Calculated properties

rhombohedral Ag₄FeCo₃O₈ (silver iron cobalt oxide) [R3̄m] by PBE+U -> magnetic moment 0.31 μB per atom
rhombohedral intermetallic NiPt [R3̄m] by WC -> magnetic moment 0.49 μB per atom; vs expt.: Ni0.5Pt0.5 (alloy, Fm-3m): saturation moment per atom 0.22 μB (average moment per atom)
Mn2GeMoO7 [Cm], -3% biaxial strain in the (001) plane, other dimensions held by PBE+U -> magnetic moment 0.91 μB per atom
hexagonal VSSe [P6̄m2] by PBE+D3(BJ) -> magnetic moment 0.26 μB per atom